Calculations on a nanosheet of 1T-Se$_{2}$Ti (P-3m1) (3 layers) with LDA (VWN) yield a theoretical band gap of 0.00 eV. Experiment gives Se2Ti (normal phase, 2 trilayers, P-3m1) a band gap of 0.05 eV (few layers, film, 2 layers, 300 K, ARPES lineshape fitting).

With r²SCAN, we obtain for a (111)-oriented surface of fcc Al (16.3 Å film) a theoretical band gap of 0.00 eV. When bulk Al (Fm-3m) is measured, the band gap is 0 eV (a metal, no gap).